Simulation summary

rVV10 gives Hf2TaSe3Te3 in P3m1 (-1.5% biaxial strain in the (0001) plane) a frequency of the lowest Γ-point optical mode (negative values denote imaginary frequencies) of 18.11 cm^-1.
As measured, unstrained Ba3V2O8 (R-3m) has a band gap of 3.8 eV (powder, diffuse reflectance). DD-r2SCANH predicts that Ba3V2O8 in R-3m (-1% biaxial strain in the (0001) plane) has a theoretical minimum direct energy gap of 6.845 eV.
BEEF-vdW predicts that Ge1 Ru2 in Fm$\bar{3}$m, no. 225 has a frequency of the lowest Γ-point optical mode (negative values denote imaginary frequencies) of 154.3 cm^-1.
OFR2 predicts that TaNb3Ti2C3 in P3m1 (remark: doubtful: it includes the strain energy of another functional's geometry) has a formation energy of -0.6 eV/atom.
HSE06+D3(BJ) predicts that Al1 Se1 in Fm$\bar{3}$m, no. 225 has an atomic volume of 19 Å3/atom.
PBEsol gives Au1 Cu1 Sn1 in F$\bar{4}$3m, no. 216 (in the CuInSn lattice) a D(E) averaged from about 0.2 eV below to about 0.2 eV above E$_{F}$ of 0.382 states/eV per atom and an average band velocity magnitude at E$_{F}$ of 11.03 10⁵ m/s.
PET-OMat-S (machine-learned potential) gives CuAgCdSiTe4 in I-4 a formation energy of -0.2 eV/atom.
PBEsol gives Ag4 S7 Te1 in P1, no. 1 an atomic volume of 21 Å3/atom.
In experiments on Ga3AlN4 (alloy, P63mc), the band gap is 3.95 eV (film, 106 nm, 300 K, spectroscopic ellipsometry). MN15-L gives Ga3AlN4 in P-43m (+1.6% uniaxial strain along [001], other dimensions held) a theoretical band gap of 2.8 eV.
In the lab, As1 O1 Y1 Zn1 (P4/nmm) shows a band gap of 1.9 eV (optical). AM05 predicts that As1 O1 Y1 Zn1 in P4/nmm, no. 129 has a theoretical band gap of 1.2 eV.
r2SCAN+D3(BJ) gives Al1 Mo3 Pd1 Ti3 in R3, no. 146 a formation energy of -0.3 eV/atom.
r2SCAN gives F6 Mn1 V1 in R$\bar{3}$, no. 148 (remark: doubtful: the run may have ended in a false, metastable or unconverged electronic or spin state) a frequency of the lowest Γ-point optical mode (negative values denote imaginary frequencies) of -779.1 cm^-1.